First-principles data

tetragonal Ir2CeB2C in I4/mmm, no. 139 was studied in DFT (PBE), where its net moment equals 0.00 μB per atom.
Within r2SCAN meta-GGA, Sr4Fe3CrO8 in I4/mmm is found to have a volume of 13.7 Å³ per atom.
Within r2SCAN meta-GGA, tetragonal V2MgK2O7 in P42/mnm, no. 136 is found to have a calculated band gap of 4.06 eV.
Within r2SCAN meta-GGA, tetragonal CdCu3Cs2Se4 in P-4m2, no. 115 is found to have a calculated band gap of 0.00 eV.
Within r2SCAN meta-GGA, rhombohedral IrFeTi2Sb2 in R3m, no. 160 is found to have a lead of parallel spins with both orders on one structure of 0.5 meV per magnetic atom, a change of the lead of parallel spins for each 1% more volume of -0.14 meV per magnetic atom, a size of the moments with parallel spins over that in the opposed order of 0.90 and an excess volume of parallel spins over the opposed order of -0.03 %.
Within r2SCAN+rVV10, rhombohedral Au3K3P2 in R-3m, no. 166 is found to have an energy of formation of -0.54 eV per atom.
orthorhombic Ru5Ce2B4 in Fmmm, no. 69 (non-spin-polarized) was studied in r2SCAN meta-GGA, where its shear modulus equals 78.3 GPa and its Young's modulus equals 208 GPa.
Within r2SCAN meta-GGA, orthorhombic Ir2TiEr2Si3 in Cmcm, no. 63 (remark: 4f moments left out; the magnetic order is undecided) is found to have a net moment of 0.02 μB per atom.
orthorhombic Th2Se3S in Pmc21, no. 26 was studied in r2SCAN+rVV10, where its density equals 8.27 g/cm³, its energy above competing phases equals 4 meV/atom and its cohesive energy equals 6.12 eV/atom.
Within r2SCAN meta-GGA, rhombohedral Tc2BiLiO6 in R-3, no. 148 is found to have a net moment of 0.00 μB per atom.
tetragonal Fe2Sr7O10 in I4/mmm, no. 139 was studied in r2SCAN+U, where its density equals 4.99 g/cm³ and its energy above competing phases equals 27 meV/atom.
Na2CoFe2O5 in P21 was studied in r2SCAN meta-GGA, where its largest atomic moment equals 3.50 μB, its magnetisation equals 0.00 T and its lead of parallel spins over the best other order equals -257 meV per magnetic atom.
BiSeI in Pnma was studied in HSE06 hybrid DFT, where its calculated least direct gap equals 2.21 eV. Experimentally, BiSeI (Pnma) has a smallest direct gap of 1.39 eV (film, room-temperature photoluminescence peak).
Within r2SCAN meta-GGA, Sr4Cr3O7 in Immm is found to have a net moment of 0.00 μB per atom.
triclinic Ti2Cu3F14 in P-1, no. 2 was studied in r2SCAN+U, where its volume equals 16.2 Å³ per atom.
Within DFT (PBE), rhombohedral Nb2Zr2U in R-3m, no. 166 is found to have a net moment of 0.00 μB per atom.